Calculated properties

formula; symmetry; system; theory; remark; κL,c(300 K) [W/(m K)]; expt.
wurtzite TeZn; P63mc; under 1.5 GPa pressure; GGA-PBEsol; doubtful; 17.13; TeZn (cubic, F-43m) at ambient pressure: thermal conductivity = 18 W/(m K) (300 K)
GeSiC2; R3m; +2% biaxial strain in the (0001) plane; GGA-PBEsol; doubtful; 101.9; -
delafossite AlCuO2; R-3m; (0001) biaxial strain, ε = +0.5%; GGA-PBEsol; doubtful; 69.25; unstrained AlCuO2 (delafossite, R-3m): thermal conductivity = 3.5 W/(m K) (298 K, bulk material)
2H-LiNbS2; -; -; GGA-PBEsol; doubtful; 3.817; -
Al2As3B; I-4m2; -; GGA-PBEsol; doubtful; 26.93; -
layered CoLiO2; R-3m; (10-10) biaxial strain, ε = -1%; GGA-PBEsol; doubtful; 7.882; unstrained CoLiO2 (R-3m): thermal conductivity = 4 W/(m K) (polycrystal, 280 K, steady-state)
AlGaN2; R-3m; -; GGA-PBEsol; doubtful; 17.99; -
anatase-type ZrO2; I41/amd; -; GGA-PBEsol; doubtful; 6.311; ZrO2 (phase not stated): thermal conductivity = 1.98 W/(m K) (ceramic)
GaN2Sc; P3m1; -; GGA-PBEsol; doubtful; 38.77; -
AlAs2Ga; P3m1; under 2 GPa pressure; GGA-PBEsol; doubtful; 26.80; Al0.5Ga0.5As (alloy, F-43m) at ambient pressure: thermal conductivity = 11 W/(m K) (alloy)
Al3P2Sb; I-4m2; (001) biaxial strain, ε = -0.8%; GGA-PBEsol; doubtful; 13.59; -
CdS2Zn; P-4m2; -; GGA-PBEsol; doubtful; 13.29; -
cubic SeZn; -; uniaxially strained by -2.4% along [001]; GGA-PBEsol; doubtful; 19.98; unstrained SeZn (F-43m): thermal conductivity = 0.19 W/(cm K) (298 K)
Be2MgN2; P-3m1; uniaxially strained by +1% along [0001]; GGA-PBEsol; doubtful; 25.74; -
AlN3Sc2; P-3m1; -; GGA-PBEsol; doubtful; 22.41; -